DFT results

## Ge2P2Te5 (P-3m1), on the lattice of Ge2As2Te5
DFT (LDA) results
computed lowest direct band-gap energy E_dir: 0.256 eV

## cubic Ag4CaPd (F-43m)
SevenNet-l3i5 (machine-learned potential) results
remark: without LO-TO splitting
highest optical phonon frequency at Γ: 236 cm-1

## cubic CuGaSn (F-43m)
MS-B86bl results
computed band gap Eg: 0.00 eV

## tetragonal AgAuInPt (P4_2/mmc)
SevenNet-0 (machine-learned potential) results
remark: without LO-TO splitting
highest optical phonon frequency at Γ: 140 cm-1

## monoclinic Cd2In3MgSc6 (C2/m)
PET-OMat-S (machine-learned potential) results
G_VRH: 27.61 GPa
Hill-averaged Young's modulus: 72.36 GPa
highest zone-center phonon frequency of the computed cell: 277.6 cm-1
Poisson's ratio from the Hill-averaged bulk and shear moduli: 0.311
polycrystalline P-wave velocity: 4.351 km s⁻¹
speed of sound (shear waves, polycrystal): 2.280 km s⁻¹

## V4InC2Sb (P-6m2)
DFT-PBEsol results
near-Fermi-level density of states (DOS, window half-width ≈ 0.2 eV): 0.771 states/eV per atom
G_VRH: 78.45 GPa
Hill-averaged Young's modulus: 200.0 GPa
C11: 231.8 GPa
C12: 65.24 GPa
C13: 123.7 GPa

## monoclinic BiI2PTe2 (Pm)
rVV10 results
remark: without LO-TO splitting
highest optical phonon frequency at Γ: 257 cm-1

## hexagonal AsClTe (P6_3mc)
MACE-MPA-0+D3(BJ) (machine-learned potential) results
lowest optical phonon frequency at Γ (imaginary shown as negative): 20.28 cm-1

## tetragonal ordered Cs0.5K1.5S (P-4m2)
DFT (r2SCAN) results
formation enthalpy: -1.23 eV/atom

## Ag4S3O3 (P1)
M11 results
computed band gap Eg: 5.15 eV

## tetragonal FeSe2Zn (P-4m2)
r²SCAN+rVV10 results
remark: not the ground state
V/N: 22.2 Å³/atom

## GeSnS3Te (P3m1)
r²SCAN+D3(BJ) results
density: 4.984 g/cm^3
average nearest-neighbor distance ⟨dNN⟩: 2.573 Å
a-axis length: 3.618 Å
c: 12.20 Å
average of the 6 shortest interatomic distances from the Ge site: 2.477 Å

## hexagonal ordered KCuSe0.5Te0.5 (P-6m2)
DFT (r2SCAN) results
formation enthalpy: -0.74 eV/atom

## Cs2SrMg2S4 (C2/m), +1.6% biaxial strain in the (001) plane, other dimensions held
MACE-MPA-0+D3(BJ) (machine-learned potential) results
remark: without LO-TO splitting
highest optical phonon frequency at Γ: 347 cm-1

## hexagonal AsRhTi (P-62m)
DFT (r2SCAN) results
a-axis length: 6.467 Å
c: 3.730 Å
density: 8.322 g/cm^3
average nearest-neighbor distance ⟨dNN⟩: 2.513 Å

## SnGeSi (C2/m), -1.6% biaxial strain in the (100) plane
DFT (LDA) results
near-Fermi-level density of states (DOS, window half-width ≈ 0.2 eV): 0.025 states/eV per atom
strain energy per atom: 6.062 meV/atom
mean in-plane normal stress in the tension-positive convention: -2.521 GPa

## orthorhombic BGa3NSb3 (Amm2)
PET-OMAD-S (machine-learned potential) results
V/N: 20.8 Å³/atom

## tetragonal ordered BaSr0.5Ca0.5Sb (P-4m2)
hybrid DFT (HSE06) results
V/N: 39.1 Å³/atom

## tetragonal Na5PS (P4/mmm)
hybrid DFT (HSE06) results
computed lowest direct band-gap energy E_dir: 1.537 eV

## hcp Ag (P63/mmc)
SCAN+rVV10 results
V/N: 16.9 Å³/atom
observed: volume = 17.81 Å³/atom (diffraction)

## tetragonal AlNi7 (I4/mmm), +0.75% equibiaxial strain in (100)
DFT-PBEsol results
near-Fermi-level density of states (DOS, window half-width ≈ 0.2 eV): 1.283 states/eV per atom
near-EF spin polarization: -68.00 %
largest local magnetic moment (spin contribution): 0.479 μ_B
strain energy per atom: 0.944 meV/atom
mean in-plane normal stress in the tension-positive convention: 1.826 GPa

## TiPt2Ni (P4/mmm), on the lattice of ZrPt2Ni
SCAN results
near-Fermi-level density of states (DOS, window half-width ≈ 0.2 eV): 0.363 states/eV per atom
average electron speed at the Fermi level: 2.499 10⁵ m/s
largest local magnetic moment (spin contribution): 0.000 μ_B

## trigonal NV6 (P-31m)
DFT (r2SCAN) results
V/N: 12.4 Å³/atom

## barium metal-I, -3% equibiaxial strain in (001)
r²SCAN+D3(BJ)-ATM results
near-Fermi-level density of states (DOS, window half-width ≈ 0.2 eV): 1.233 states/eV per atom
average electron speed at the Fermi level: 4.049 10⁵ m/s
direction-averaged Drude plasma frequency: 3.075 eV
in-plane Drude plasma frequency: 3.026 eV
c-axis Drude plasma frequency: 3.170 eV
ρ0λ averaged over transport directions: 23.29 10⁻¹⁶ Ω m²

## K2SrGeCl6 (R3)
DFT (r2SCAN) results
lowest optical phonon frequency at Γ (imaginary shown as negative): 56.19 cm-1
one-third of the trace of the high-frequency dielectric tensor: 2.898
long-wavelength index of refraction (isotropic average): 1.702
optical birefringence (extraordinary minus ordinary): -0.009

## tetragonal PTO
hybrid DFT (HSE06) results
computed band gap Eg: 2.98 eV

## trigonal S2Se2Te2Zr3 (P3m1)
r²SCAN+rVV10 results
V/N: 26.4 Å³/atom

## CsLiO2Cl (Cm)
SOGGA results
computed band gap Eg: 0.00 eV

## ScGaO3 (R-3c)
MACE-MPA-0+D3(BJ) (machine-learned potential) results
lowest optical phonon frequency at Γ (imaginary shown as negative): -252.3 cm-1

## monoclinic ordered Pd5Mg0.5Zn0.5 (C2/m)
DFT (r2SCAN) results
lowest optical phonon frequency at Γ (imaginary shown as negative): 92.46 cm-1

## GaBr2Cl (P1)
r²SCAN+D3(BJ) results
remark: without LO-TO splitting
highest optical phonon frequency at Γ: 281 cm-1

## monoclinic Fe2NaO4Tl (C2)
DFT (r2SCAN) results
remark: doubtful: it relaxed to a cell whose proportions differ from the given one's by over 8%
me*: 3.90 m0